Simulation summary

Calculations on trigonal C7Si5 (P3m1, trigonal) with SevenNet-l3i5 (machine-learned potential) (remark: without LO-TO splitting) yield a highest zone-center phonon frequency of 1148 cm⁻¹.
With r²SCAN, we obtain for orthorhombic RuCoIrSi6 (Imm2, orthorhombic) a calculated band gap of 0.00 eV.
Calculations on hexagonal ScGaO3 (P6_3/mmc, hexagonal) ((11-20)-plane biaxial strain: -1.2%) with PET-OMat-S (machine-learned potential) yield a volume of 11.2 Å³ per atom.
With GGA-PBE, we obtain for orthorhombic NaNbO3 (Amm2, orthorhombic) a volume of 12.7 Å³ per atom. Experiment gives NaNbO3 (Pbcm) a volume of 11.88 Å³/atom (diffraction).
Calculations on hexagonal Ba2CuS3 (P-6, hexagonal) with PET-OMat-S (machine-learned potential) yield a lowest optical phonon at the zone centre (negative if imaginary) of -27.99 cm⁻¹.
Calculations on monoclinic PtNi2 (P2/m, monoclinic) ((001)-plane biaxial strain: +0.5%) with EAM (force field) yield a volume of 11.9 Å³ per atom.
With GLLB-SC, we obtain for orthorhombic ordered In0.75Ga0.25P (Amm2, orthorhombic) ((001)-plane biaxial strain: +0.75%) a hole mass (harmonic mean over directions) of 0.200 m_e.
Calculations on tetragonal In5GaAs6 (P-4m2, tetragonal) (at p = 1.5 GPa) with PBEsol0 yield a calculated band gap of 1.21 eV.
With r²SCAN, we obtain for trigonal Ru3Ni5Ge2Si2 (P3m1, trigonal) ((0001)-plane biaxial strain: +1.6%) a calculated band gap of 0.00 eV.
Calculations on cubic CsCl (F-43m, cubic) with GGA-PBEsol yield a mean electronic relative permittivity of 2.029, a long-wavelength refractive index (mean over directions) of 1.424 and a birefringence (extraordinary less ordinary index) of 0.000. Experimentally, CsCl (cubic, Pm-3m) has a refractive index of 1.6418 (at 589 nm, 298 K). Experimentally, CsCl (phase not stated) has an electronic permittivity of 2.6 (square of refractive index, labelled sodium D line).
With MACE-MPA-0 (machine-learned potential), we obtain for BiIn3O6 (R3) an elastic constant C44 of 52.11 GPa, a Poisson's ratio (Hill average) of 0.331, a longitudinal speed of sound in a polycrystal of 5.100 km/s, a transverse speed of sound in a polycrystal of 2.566 km/s and an elastic Debye temperature of 354.8 K.
Calculations on rhombohedral Ga4NPAs2 (R3m, rhombohedral) with GGA-PBEsol yield a formation energy of -0.19 eV per atom.
With GGA-PBEsol, we obtain for rhombohedral BiRuFe2O6 (R3, rhombohedral) a lattice constant a of 5.293 Å, a lattice constant c of 14.02 Å, a density of 7.580 g/cm³ and a mean distance to the nearest neighbour of 1.989 Å.
With PET-OMAD-S (machine-learned potential), we obtain for CsCl-type ScAl (remark: without LO-TO splitting) a highest zone-center phonon frequency of 292 cm⁻¹.
With r²SCAN, we obtain for a sheet of WSe2 an electron affinity of 3.69 eV.
Calculations on tetragonal Ba2NiCl4I2 (I4/mmm, tetragonal) with SCAN yield a net magnetic moment of 0.22 μB per atom.